First-principles data

When AlWSbO6 (P3) is calculated with r2SCAN, the E$_{f}$ is -2.29 eV/atom.

When AuGeSc$_{2}$Te$_{5}$ (P2/m) is calculated with r2SCAN, of the electrons alone, at long wavelengths, the optical anisotropy Δn is 1.127 and the index of refraction (n) is 3.717.

When CsHoS$_{2}$ (P6$_{3}$/mmc) is calculated with r2SCAN+rVV10, the atomic volume is 28.2 A^3/atom.

When AsPRu (Pmn2$_{1}$) is calculated with r2SCAN+rVV10, the lowest optical phonon frequency at Γ is 140 cm⁻¹, the highest zone-centre vibrational frequency including the LO shift is 471 cm⁻¹ and the average polar-mode frequency ⟨ω⟩ is 234 cm⁻¹.

When AlCd$_{2}$Cl$_{5}$ (I222) is calculated with r2SCAN+rVV10, the calculated band-gap energy is 2.64 eV.

When GeInTe$_{3}$ (R$\bar{3}$) is calculated with HSE06, the calculated minimum direct band gap is 1.30 eV and the theoretical density is 5.53 g/cm³.

We ran r2SCAN on BeHNb (Cmcm) and found that its E$_{f}$ is -0.36 eV/atom.

We ran r2SCAN on HgWO$_{4}$ (mercuric tungstate) (C2/c) and found that its E$_{f}$ is -1.71 eV/atom. In experiments on it, the formation enthalpy is -937 kJ/mol (298 K).

When CdBrF (Pnma) is calculated with DD-r2SCANH with spin-orbit coupling, the calculated band-gap energy is 4.94 eV.

We ran r2SCAN on tetragonal thallium monoselenide (I4/mcm) and found that its atomic volume is 29.4 A^3/atom. Measurements on it find a volume of 28.02 Å³/atom (diffraction).

When NaAcO2 (I41/amd) is calculated with r2SCAN (remark: without LO-TO splitting), the ω$_{max}$(Γ) is 356 cm⁻¹.

When TcAlSi (C2/m) is calculated with r2SCAN+rVV10, the E$_{f}$ is -0.65 eV/atom.